Computed values

PBEsol run on GaAl2As2Sb(0 1 0) (#44), 12.4 Å thick finished: E_vac − E_CBM = 4.18 eV
HSE06 run on SrAuP(1 0 0) (#109), 4.3 Å thick (remark: doubtful: this k-mesh is coarse for a metal) finished: E_vac − E_CBM = 1.56 eV
LDA run on orthorhombic germanium monosulfide, 2D sheet, 2-layer stack finished: E_vac − E_CBM = 3.81 eV [measured: GeS (Pnma): electron affinity 4.11 eV (photoemission ionisation energy minus band gap)]
HISS+SOC run on SnTeS4, 2D sheet finished: E_vac − E_CBM = 4.97 eV
r²SCAN+D4 run on CsHgBiF6(11-20) (#149), 12.5 Å thick finished: E_vac − E_CBM = 2.86 eV
HSE06@PBE run on alpha-cesium perrhenate(0 0 1) (#141), 14.7 Å thick finished: E_vac − E_CBM = 2.67 eV
MS-B86bl run on Li2CaAg2P2(10-11) (#166), 3.6 Å thick finished: E_vac − E_CBM = 2.68 eV
LDA run on Sn3S4Se2, 2D sheet (remark: doubtful) finished: E_vac − E_CBM = 5.37 eV
PBEsol run on copper(I) iodide, 2D sheet finished: E_vac − E_CBM = 2.57 eV
PBEsol run on HfSn2S3Se3, neutral Sn-on-Se antisite defect (SnSe) (next to 2 Hf and 1 Sn) in a sheet, 27 atoms/cell (remark: doubtful) finished: E_vac − E_CBM = 5.28 eV
r2SCAN run on YGaSe2(11-20) (#166), 8.1 Å thick finished: E_vac − E_CBM = 3.00 eV
EV93 run on KNaHg2Br6(11-20) (#148), 14.2 Å thick finished: E_vac − E_CBM = 3.65 eV
PBEsol run on Sr2AuN(0 1 0) (#11), 7.8 Å thick finished: E_vac − E_CBM = 2.84 eV
PBEsol run on Fr2NaAsBr6(1 1 0) (#225), 11.7 Å thick finished: E_vac − E_CBM = 3.72 eV
r2SCAN run on CuBiO2(0 1 0) (#12), 3.6 Å thick finished: E_vac − E_CBM = 2.91 eV
PBEsol run on MgCdSSe(0 1 0) (#26), 14.4 Å thick finished: E_vac − E_CBM = 4.39 eV